{"formula": "NiTi2Si", "sg": "I-4m2, no. 119", "xc": "PET-OMat-S (machine-learned potential)", "remark": "without LO-TO splitting", "top zone-centre optical mode [cm⁻¹]": 393}
{"formula": "GaInAsSb", "sg": "Pmm2, no. 25", "case": "on the lattice of InAlAsSb", "xc": "DFT (LDA)", "remark": "without LO-TO splitting", "top zone-centre optical mode [cm⁻¹]": 230}
{"formula": "LaAuAl3", "sg": "I4mm", "case": "at 3 GPa", "xc": "DFT-PBEsol", "remark": "without LO-TO splitting", "top zone-centre optical mode [cm⁻¹]": 367}
{"formula": "ordered CdSe0.5Te0.5", "sg": "R3m, no. 160", "case": "on the lattice of Hg2SeTe", "xc": "Stillinger-Weber (force field)", "remark": "without LO-TO splitting", "top zone-centre optical mode [cm⁻¹]": 241}
{"formula": "GaInPAs", "sg": "R3m, no. 160", "case": "on the lattice of InAlPAs", "xc": "DFT-PBE", "remark": "without LO-TO splitting", "top zone-centre optical mode [cm⁻¹]": 307}
{"formula": "CdKSb", "sg": "P4/nmm, no. 129", "case": "+1% biaxial strain in the (001) plane", "xc": "WC", "remark": "without LO-TO splitting", "top zone-centre optical mode [cm⁻¹]": 149}
{"formula": "LiIn", "sg": "Fd-3m", "xc": "DFT-PBEsol", "remark": "without LO-TO splitting", "top zone-centre optical mode [cm⁻¹]": 285}
{"formula": "SnNiAg2", "sg": "Pm, no. 6", "xc": "SevenNet-0 (machine-learned potential)", "remark": "without LO-TO splitting", "top zone-centre optical mode [cm⁻¹]": 200}
{"formula": "CdBaAsF", "sg": "P4/nmm, no. 129", "case": "+3% uniaxial strain along [001]", "xc": "DFT-PBEsol", "remark": "without LO-TO splitting", "top zone-centre optical mode [cm⁻¹]": 248}
{"formula": "ZnMg2O3", "sg": "I4/mmm, no. 139", "case": "-0.8% uniaxial strain along [100]", "xc": "rigid-ion Morse (force field)", "remark": "without LO-TO splitting", "top zone-centre optical mode [cm⁻¹]": 653}
{"formula": "spinel tricobalt tetrasulfide", "xc": "DFT-r2SCAN", "remark": "without LO-TO splitting", "top zone-centre optical mode [cm⁻¹]": 412, "experimental value": "Co3S4 (cubic thiospinel, Fd-3m): highest zone-centre phonon = 389 cm⁻¹ (film, Raman spectroscopy)"}
{"formula": "tetragonal perovskite Ti2LaLiO6", "xc": "SevenNet-l3i5 (machine-learned potential)", "remark": "without LO-TO splitting", "top zone-centre optical mode [cm⁻¹]": 772}
{"formula": "TiSiO4", "sg": "P-6m2", "case": "+3% uniaxial strain along [1-100]", "xc": "DFT-r2SCAN", "remark": "without LO-TO splitting", "top zone-centre optical mode [cm⁻¹]": 1204}
{"formula": "ordered Sc0.6In0.4N", "sg": "I4/mmm, no. 139", "case": "+0.5% biaxial strain in the (001) plane", "xc": "DFT-PBE", "remark": "without LO-TO splitting", "top zone-centre optical mode [cm⁻¹]": 612}
{"formula": "Ca6AuSiN2", "sg": "Fm-3m", "xc": "MACE-MPA-0 (machine-learned potential)", "remark": "without LO-TO splitting", "top zone-centre optical mode [cm⁻¹]": 352}
{"formula": "cesium hexafluorobismuthate (CsBiF6)", "sg": "R-3, no. 148", "xc": "DFT-PBE", "remark": "doubtful; without LO-TO splitting", "top zone-centre optical mode [cm⁻¹]": 510}
{"formula": "CdI2-type tin diselenide", "xc": "PBE+rVV10L", "remark": "without LO-TO splitting", "top zone-centre optical mode [cm⁻¹]": 238}
{"formula": "AlGaPSb", "sg": "Pm, no. 6", "xc": "PET-OMat-S (machine-learned potential)", "remark": "without LO-TO splitting", "top zone-centre optical mode [cm⁻¹]": 404}
{"formula": "4H-carbon", "xc": "DFT (LDA)", "remark": "without LO-TO splitting", "top zone-centre optical mode [cm⁻¹]": 1348, "experimental value": "C (diamond, Fd-3m): highest zone-centre phonon = 1332 cm⁻¹ (single crystal, Raman)"}
{"formula": "TiSiC2", "sg": "P63mc, no. 186", "case": "-1.5% uniaxial strain along [1-100]", "xc": "SevenNet-l3i5 (machine-learned potential)", "remark": "without LO-TO splitting", "top zone-centre optical mode [cm⁻¹]": 789}
{"formula": "rock-salt titanium nitride", "xc": "SevenNet-0 (machine-learned potential)", "remark": "without LO-TO splitting", "top zone-centre optical mode [cm⁻¹]": 491}
{"formula": "niobium diselenide (NbSe2)", "case": "sheet, +0.75% biaxial strain in its plane", "xc": "DFT (LDA)", "remark": "without LO-TO splitting", "top zone-centre optical mode [cm⁻¹]": 292}
{"formula": "2H-NbLiS2", "sg": "P63/mmc, no. 194", "xc": "vdW-DF", "remark": "without LO-TO splitting", "top zone-centre optical mode [cm⁻¹]": 447}
{"formula": "RuCoNiSi6", "sg": "P3m1", "xc": "MACE-MPA-0 (machine-learned potential)", "remark": "without LO-TO splitting", "top zone-centre optical mode [cm⁻¹]": 358}
{"formula": "AgNaO2", "sg": "C2/m, no. 12", "case": "+1.5% shear strain between [010] and [100]", "xc": "PET-OMat-S (machine-learned potential)", "remark": "without LO-TO splitting", "top zone-centre optical mode [cm⁻¹]": 554}
{"formula": "AuK2As", "sg": "Cmcm, no. 63", "xc": "DFT-PBEsol", "remark": "without LO-TO splitting", "top zone-centre optical mode [cm⁻¹]": 216}
{"formula": "LiNaSiH6", "sg": "F-43m, no. 216", "xc": "PET-OMAD-S (machine-learned potential)", "remark": "without LO-TO splitting", "top zone-centre optical mode [cm⁻¹]": 1865}
{"formula": "HfO2", "sg": "P42/nmc", "case": "at 9 GPa", "xc": "DFT (LDA)", "remark": "without LO-TO splitting", "top zone-centre optical mode [cm⁻¹]": 720, "experimental value": "HfO2 (P21/c) at ambient pressure: highest zone-centre phonon = 773 cm⁻¹ (Raman scattering)"}
{"formula": "Nb2HfO6", "sg": "P-3m1, no. 164", "xc": "MACE-MPA-0 (machine-learned potential)", "remark": "without LO-TO splitting", "top zone-centre optical mode [cm⁻¹]": 536}
{"formula": "Zn2Pb3S3Se2", "sg": "R3m, no. 160", "xc": "SevenNet-l3i5 (machine-learned potential)", "remark": "without LO-TO splitting", "top zone-centre optical mode [cm⁻¹]": 269}
{"formula": "ordered Ta0.5Nb0.5C", "sg": "P-6m2, no. 187", "xc": "PET-OMat-S (machine-learned potential)", "remark": "without LO-TO splitting", "top zone-centre optical mode [cm⁻¹]": 662}
{"formula": "Cu5ZnP2BiAs", "sg": "Amm2", "xc": "DFT-PBE", "remark": "without LO-TO splitting", "top zone-centre optical mode [cm⁻¹]": 322}